| compound | space group | case | functional | remark | result | expt. |
|---|---|---|---|---|---|---|
| chalcopyrite CuInS₂ | #122 | at 1.5 GPa | DFT (PBEsol) | doubtful: differences from other cells or methods may come from unequal k-meshes, smearings or other settings | mean lattice thermal conductivity at 300 K 11.61 W/(m K); lattice thermal conductivity across the c axis at 300 K 11.27 W/(m K); lattice thermal conductivity along the c axis at 300 K 12.29 W/(m K); mean lattice thermal conductivity at 300 K with a single isotope of each element 11.69 W/(m K) | CuInS2 (chalcopyrite, I-42d) at ambient pressure: thermal conductivity 0.037 W/(cm K) |
| BeZn2Te3 | P3m1 | - | PET-MAD-S 1.6 (machine-learned potential) | - | mean lattice thermal conductivity at 300 K 22.03 W/(m K); lattice thermal conductivity across the c axis at 300 K 22.77 W/(m K); lattice thermal conductivity along the c axis at 300 K 20.55 W/(m K); mean lattice thermal conductivity at 300 K with a single isotope of each element 23.12 W/(m K) | - |
| orthorhombic Al2 Mg1 O4 | #74 | - | PET-OMAD-S+D3(BJ) (machine-learned potential) | - | mean lattice thermal conductivity at 300 K 49.16 W/(m K); mean lattice thermal conductivity at 300 K with a single isotope of each element 50.17 W/(m K) | Al2 Mg1 O4 (spinel, Fd-3m): thermal conductivity 0.15 W/(cm K) (single crystal, 298 K) |
| chalcopyrite MgSiN2 | I-42d | - | PET-OMat-S (machine-learned potential) | - | mean lattice thermal conductivity at 300 K 51.52 W/(m K); lattice thermal conductivity across the c axis at 300 K 54.27 W/(m K); lattice thermal conductivity along the c axis at 300 K 46.01 W/(m K); mean lattice thermal conductivity at 300 K with a single isotope of each element 54.46 W/(m K) | MgSiN2 (Pna21): thermal conductivity 23 W/(m K) (ceramic, 300 K), thermal conductivity 23 W/(m K) (polycrystal, 300 K) |
| tetragonal ordered Mg₀.₈Zn₀.₂O | #139 | -1.2% biaxial strain in the (001) plane | r2SCAN meta-GGA | - | mean lattice thermal conductivity at 300 K 25.11 W/(m K); lattice thermal conductivity across the c axis at 300 K 29.30 W/(m K); mean lattice thermal conductivity at 300 K with a single isotope of each element 26.56 W/(m K) | - |
| tetragonal ordered Mg₀.₅Cd₀.₅Te | #115 | - | PET-MAD-S 1.6 (machine-learned potential) | - | mean lattice thermal conductivity at 300 K 6.165 W/(m K); lattice thermal conductivity across the c axis at 300 K 6.336 W/(m K); lattice thermal conductivity along the c axis at 300 K 5.824 W/(m K); mean lattice thermal conductivity at 300 K with a single isotope of each element 6.320 W/(m K) | - |
| tetragonal Cs1 K1 Na2 S2 | #99 | - | r2SCAN meta-GGA | - | mean lattice thermal conductivity at 300 K 0.853 W/(m K); lattice thermal conductivity across the c axis at 300 K 1.076 W/(m K); lattice thermal conductivity along the c axis at 300 K 0.409 W/(m K); mean lattice thermal conductivity at 300 K with a single isotope of each element 0.854 W/(m K) | - |
| trigonal Hg1 Mg3 Se8 Zn4 | #156 | - | DFT (PBEsol) | doubtful | mean lattice thermal conductivity at 300 K 2.976 W/(m K); lattice thermal conductivity along the c axis at 300 K 1.076 W/(m K); mean lattice thermal conductivity at 300 K with a single isotope of each element 3.094 W/(m K) | - |